Calculated properties

GGA-PBEsol predicts that ordered Hg<sub>0.25</sub>Zn<sub>0.75</sub>S (Pm) (biaxially strained by +3% in the (010) plane) has a calculated band gap of 0.78 eV.
PBE0@PBE predicts that InB<sub>7</sub>N<sub>8</sub> (Cmm2) has a calculated band gap of 4.71 eV.
HSE06@PBE gives WMo<sub>3</sub>S<sub>3</sub>Se<sub>5</sub> (P3m1) (biaxially strained by +2.4% in the (0001) plane) a calculated band gap of 0.76 eV.
Experiment gives In0.5Ga0.5N (alloy, wurtzite, P63mc) a band gap of 1.75 eV (film, 295 K, optical absorption). GW (G0W0 from PBE) gives ordered In<sub>0.5</sub>Ga<sub>0.5</sub>N (P3m1) (at 6 gigapascals) a calculated band gap of 0.99 eV.
HSE06+D3(BJ) gives BiGaSe<sub>2</sub>Te (Cm) a calculated band gap of 0.82 eV.
Experimentally, YTaO4 (P2/c) has an optical gap of 5.1 eV (at an unstated temperature, from absorption and luminescence, on a powder). PBE0@PBE predicts that M'-type yttrium orthotantalate (biaxially strained by +3% in the (100) plane) has a calculated band gap of 6.67 eV.
GGA-PBEsol gives IrRhCo<sub>2</sub> (Cm) (+1% uniaxial deformation along [010]) a calculated band gap of 0.00 eV.
In the lab, unstrained Cu2O (cuprite, Pn-3m) shows a band gap of 2.2 eV. GGA-PBE gives cuprite dicopper oxide (biaxially strained by +2.4% in the (110) plane) a calculated band gap of 0.28 eV.
HSEsol gives a sheet of GaSe (on the lattice of GaS) a calculated band gap of 2.90 eV.
HSE03 gives ZnSiO3 (Cm) a calculated band gap of 2.46 eV.
GGA-PBE gives CuCo4AlSe8 (F-43m) a calculated band gap of 0.25 eV.
GGA-PBEsol gives MnCoPb (F-43m) a calculated band gap of 0.00 eV.
r²SCAN predicts that ordered Ga<sub>0.25</sub>In<sub>0.75</sub>N (P-43m) has a calculated band gap of 0.28 eV.
In experiments on Si0.5Ge0.5 (alloy, amorphous), the optical gap is 1.43 eV (film, hydrogenated a-Si,Ge:H, about 50 at.% Ge, magnetron sputtered, Tauc plot). GFN1-xTB (tight binding) predicts that ordered Si<sub>0.5</sub>Ge<sub>0.5</sub> (Pmma) (uniaxial strain ∥ [001]: +3.6%, transverse dimensions constant) has a calculated band gap of 0.00 eV.
LDA gives Fe<sub>3</sub>Cu<sub>4</sub>In (Pmmm) a calculated band gap of 0.00 eV.
HSE06@PBE gives K2SeBr6 (Fm-3m) (+1.5% biaxial strain in the (001) plane) a calculated band gap of 2.42 eV.
HSE predicts that PbHgSeTe (R3m) has a calculated band gap of 0.00 eV.
HSEsol predicts that beta-moly disilicide (P6<sub>2</sub>22) has a calculated band gap of 0.55 eV.
RPBE predicts that NiAg<sub>2</sub>In (P3m1) (at 2 gigapascals) has a calculated band gap of 0.00 eV.
GW (G0W0 from PBE) gives InTaS<sub>2</sub>Se<sub>2</sub> (Pm) (biaxially strained by +1% in the (100) plane) a calculated band gap of 0.62 eV.
Experimentally, ScNbO4 (monoclinic wolframite-type, P2/c) has a band gap of 4.8 eV (powder, UV-vis diffuse reflectance). GW (G0W0 from PBE) predicts that ScNbO<sub>4</sub> (scandium orthoniobate) (P-4m2) has a calculated band gap of 3.04 eV.
GGA-PBEsol gives HfZr2TaSi4 (Pmmm) (at 4.5 GPa) a calculated band gap of 0.00 eV.
GGA-PBE gives L12-ordered Fe<sub>3</sub>Pt (biaxially strained by +2% in the (001) plane) a calculated band gap of 0.00 eV.
As measured, unstrained Cs2TeCl6 (Fm-3m) has an optical gap of 2.51 eV (powder, optical absorption edge). HSE06@PBE predicts that vacancy-ordered double perovskite cesium hexachlorotellurate(IV) (biaxially strained by -1% in the (001) plane) has a calculated band gap of 3.43 eV.
When BeAu (P213) is measured, the band gap is 0 eV (a metal, no gap). GGA-PBEsol gives BeAu (Pm-3m) a calculated band gap of 0.00 eV.
GGA-PBEsol gives Mn2Ni4ZnGe (C2/m) (-1.2% uniaxial strain along [001]) a calculated band gap of 0.00 eV.
In experiments on SiC (R3m), the band gap is 2.73 eV (24R, indirect, exciton energy gap (exciton binding energy not added), low temperature, optical absorption and luminescence). GGA-PBE predicts that 24R-SiC (R3m) has a calculated band gap of 1.74 eV.
r2SCAN+rVV10 predicts that TiCrN<sub>2</sub> (P4/mmm) has a calculated band gap of 0.00 eV.
HSE gives Ag4NBr (P-43m) a calculated band gap of 1.22 eV.
HSE06@PBE predicts that a nanosheet of In<sub>2</sub>Ga<sub>4</sub>Se<sub>3</sub>S<sub>3</sub> has a calculated band gap of 2.82 eV.
LAK predicts that CoNi2Al3 (P2/m) has a calculated band gap of 0.00 eV.
LDA gives ZrNb<sub>5</sub>N<sub>6</sub> (R32) a calculated band gap of 0.00 eV.